First-principles data

formula & symmetry & case & measured & method & remark & result \\
\hline
CuCdGaS3 & Cm & (010) surface, 5.7 Å film & - & r2SCAN & - & EA 3.81 eV \\
Ca4MgAu & F-43m & Al substituting for Mg, 1 in 4 & - & MACE-MPA-0 (machine-learned potential) & - & substitution energy -0.24 eV \\
SrCa2Zn9 & C2/m & Mg-for-Zn substitution (site 3 of 3), 1/27 substitution & - & PBEsol & - & substitution energy 0.30 eV \\
HfZrSe3 & R-3 & - & - & PBEsol & - & formation energy per atom -1.35 eV/atom \\
Zr4SnC2Sb & Amm2 & - & - & MACE-MPA-0 (machine-learned potential) & - & volume 17.9 Å^3/atom \\
MnCoGe & P-62m & - & MnCoGe (hexagonal Ni2In-type, P63/mmc): ordered moment = 2.4 μB (for Mn, NMR) & r2SCAN & doubtful: it relaxed to a cell whose proportions differ from the given one's by over 8% & single-crystal elastic constant C13 120.1 GPa; single-crystal elastic constant C33 151.6 GPa; single-crystal elastic constant C44 80.01 GPa; maximum site-projected spin moment 3.647 μB; Poisson's ratio from the Hill-averaged bulk and shear moduli 0.319; longitudinal acoustic velocity (polycrystalline average) 5.248 km s⁻¹ \\
Au2Ag (001) surface & I4/mmm & film thickness 12.3 Å & - & PBEsol & - & workfunction 5.10 eV \\
AuAg2Sn (100) surface & I-4m2 & film thickness 6.5 Å & - & HISS & - & calculated bandgap 0.00 eV \\
Sc2Hf2Zr & R-3m & - & - & PBEsol & - & formation energy per atom 0.05 eV/atom \\
InSiTe3 & P-31m & - & - & evGW0@r2SCAN & - & calculated bandgap 1.12 eV \\
Sc2InS & R-3m & - & - & MACE-MPA-0 (machine-learned potential) & - & lowest optical-branch frequency at the BZ center (negative for an imaginary mode) 104.8 1/cm \\
In2PAs & Cm & neutral As-on-P antisite (site 1 of 2), 32-atom cell, from the pure elements & - & r2SCAN & - & formation energy E_f -0.03 eV \\
Hf4ZrC5 & I4/m & (110) surface, 15.5 Å film & - & TASK & - & calculated bandgap 0.00 eV \\
SrNi3Al2 & P6/mmm & Ge substituting for Al, 1 in 12 & - & r2SCAN+SOC & - & N(E) within ~0.4 eV of EF 0.439 states/eV per atom \\
Sc4ZrNi5 (110) surface & P4/mmm & film thickness 4.4 Å & - & PBEsol & - & N(E) within ~0.2 eV of EF 0.870 states/eV per atom \\
Pb2HgSnTe2Se2 & P2/m & - & - & HSE06 & doubtful: it includes the strain energy of another functional's geometry & mixing energy relative to Pb2HgSnTe4 and Pb2HgSnSe4 in the P2/m structure 3.281 meV/atom \\